{"formula": "ordered Ga₀.₂Al₀.₈N", "sg": "I4/m", "case": "uniaxial [100] strain of -4.5%", "xc": "HSE06", "calculated energy band gap [eV]": 4.67}
{"formula": "Ba₃GeO", "sg": "Pm-3m", "case": "constrained to the Ba₃SiO lattice", "xc": "r2SCAN", "calculated energy band gap [eV]": 0.00, "lab value": "unstrained Ba3GeO (orthorhombic inverse perovskite, Pnma): band gap = 0.58 eV (ceramic, 300 K, diffuse reflectance)"}